According to HSE12, rock salt HgSe (starting from the halite prototype) has a density of states within about 0.2 eV of the Fermi level of 0.367 states/eV per atom and a mean Fermi velocity of 6.628 10⁵ m/s.
According to optB88-vdW, MnB$_2$GeO$_6$ [R$\bar{3}$, #148] (spin polarization neglected) (remark: doubtful: it includes the strain energy of another functional's geometry) has an energy relative to the ferromagnetic start of 2039 meV per Mn atom.
According to DFT (r2SCAN), Ni$_2$MoNbTi$_4$ [P4/mmm, #123] has a density of states within about 0.2 eV of the Fermi level of 0.956 states/eV per atom, a shear modulus (Hill average) of 49.95 GPa, a Young's modulus (Hill average) of 135.7 GPa, an elastic constant C11 of 248.0 GPa, an elastic constant C12 of 131.7 GPa and an elastic constant C13 of 109.1 GPa.
According to hybrid DFT (HSE06), LiNbO2 [P63/mmc] (-3.6% uniaxial strain along [11-20]) has a volume of 9 Å³/atom. Experimentally, unstrained LiNbO2 (P63/mmc) has a volume of 9.66 Å³/atom (diffraction).
According to MS1, CdTlF$_3$ [Pm$\bar{3}$m, #221] has a formation energy of -2.0 eV/atom.
According to AM05, AlZr$_4$Mg$_3$ [P4/mmm, #123] has a volume of 21 Å³/atom.
At the PET-OMAD-S (machine-learned potential) level, Ga$_{12}$Cu$_2$LaSr [I4/mmm, #139] shows a formation energy of -0.3 eV/atom.
According to DFT (PBEsol), Zr2PtSi2 [Immm] has a lattice constant a of 3.787 Å, a lattice constant b of 5.357 Å, a lattice constant c of 8.196 Å, a density of 8.662 g/cm³ and a mean distance to the nearest neighbour of 2.540 Å.
According to DFT (r2SCAN), NiCo$_7$ [Fm$\bar{3}$m, #225] has a formation energy of 0.0 eV/atom.
According to DFT-LDA, In$_3$GaAs$_3$Bi [P4/mmm, #123] has a reflectance at 589 nm of 73.29 %, a refractive index at 589 nm of 3.535, a refractive index at 193 nm of 1.010 and an extinction coefficient at 193 nm of 2.227.
At the hybrid DFT (HSE06) level, BaNiCu2 [R-3m] shows a volume of 21 Å³/atom.
At the r2SCAN+D3(BJ) level, SO$_3$ [Ama2, #40] shows a mean electron effective mass of 0.73 m_e.
At the DFT (PBEsol) level, Cu$_3$Ni$_{12}$Co [P4/mmm, #123] shows a volume of 11 Å³/atom.
At the WC level, VNbLi$_2$S$_4$ [P$\bar{6}$m2, #187] shows a hole mass (harmonic mean over directions) of 0.827 m_e.
According to evGW0@PBEsol, PtS$_2$ [R$\bar{3}$m, #166] has a calculated band gap of 2.2 eV. Measurements on PtS2 (P-3m1) find a band gap of 0.95 eV (layer-type structure).
At the DFT (PBEsol) level, Ni$_3$Pt$_4$Cu [I4/mmm, #139] (remark: without LO-TO splitting) shows a highest zone-center phonon frequency of 250 cm-1.
According to DFT (PBEsol), Ba2MgAs2 [Cmc21] has a hole mass (harmonic mean over directions) of 0.377 m_e.
At the DFT (r2SCAN) level, G-phase Al$_{12}$Mn ((001)-plane biaxial strain: +1.5%, cell clamped out of plane) shows a density of states within about 0.4 eV of the Fermi level of 0.283 states/eV per atom, an energy relative to the unstrained cell of 5.142 meV/atom and a mean in-plane stress, positive in tension of 3.315 GPa.
At the GFN1-xTB (tight binding) level, Ga$_2$PAs [R$\bar{3}$m, #166] shows an elastic constant C44 of 29.29 GPa, a Poisson's ratio (Hill average) of 0.274, a Vickers hardness (empirical estimate) of 4.297 GPa, a longitudinal speed of sound in a polycrystal of 4.679 km/s, a transverse speed of sound in a polycrystal of 2.611 km/s and an elastic Debye temperature of 298.4 K.
According to DFT-LDA, VHgS$_2$ [Pmc2$_1$, #26] (magnetic moments reversed on every other (100) plane) has a calculated band gap of 0.0 eV.
At the rev-vdW-DF2 level, MnI3 [P63/mcm] (spins up-down-up-down) shows a mean distance to the nearest neighbour of 2.760 Å.
According to MACE-MPA-0 (machine-learned potential), Ni$_{10}$RhCo [I4/mmm, #139] (strained +0.75% in shear between [001] and [110]) has an energy relative to the unstrained cell of 0.272 meV/atom and a shear stress of 1.030 GPa.
According to DFT (r2SCAN), Zn$_2$Cd$_5$S$_6$Se [R3m, #160] (-1% [0001] uniaxial strain) has a hole mass (harmonic mean over directions) of 0.397 m_e, an energy relative to the unstrained cell of 0.713 meV/atom and a uniaxial stress, positive in tension of -0.802 GPa.
At the DFT (r2SCAN) level, Hg$_4$BeSe$_3$S$_2$ [Imm2, #44] (at 4 gigapascals) shows a volume of 24 Å³/atom.
According to MACE-MPA-0 (machine-learned potential), Fe2Pd5Ni3 [C2/m] (remark: without LO-TO splitting) has a highest zone-center phonon frequency of 222 cm-1.
According to DFT (r2SCAN), FePt5 [P4/mmm] has a transverse speed of sound in a polycrystal of 1.961 km/s and an elastic Debye temperature of 267.4 K.
According to DFT (r2SCAN), HfRe$_3$S$_4$Te$_4$ [R3m, #160] has a formation energy of -0.6 eV/atom.
According to DFT (r2SCAN), TiZrThO$_6$ [Cm, #8] (+0.8% [100] uniaxial strain) has a volume of 14 Å³/atom.
According to r2SCAN+rVV10, Si$_2$H$_7$NS [Cc, #9] ((001)-plane biaxial strain: +1.5%, cell clamped out of plane) has a mean electron effective mass of 0.59 m_e.
At the HSEsol level, C3H3BrN2O3 [P21/m] (+1% biaxial strain in the (100) plane, other dimensions held) shows a calculated smallest direct gap of 4.308 eV.
According to DFT (PBEsol), NiBiO$_3$ [R3m, #160] (in the BiFeO$_3$ lattice) has a density of states within about 0.2 eV of the Fermi level of 0.454 states/eV per atom, a spin polarisation near the Fermi level of -21.84 % and a largest spin moment on one atom of 0.230 μB. When unstrained NiBiO3 (P-1) is measured, the ordered moment is 1.76 μB (for Ni, 5 K, neutron powder diffraction).
At the hybrid DFT (HSE06) level, RuGaCl6 [R-3] (-1.5% biaxial strain in the (0001) plane) shows a calculated band gap of 1.6 eV.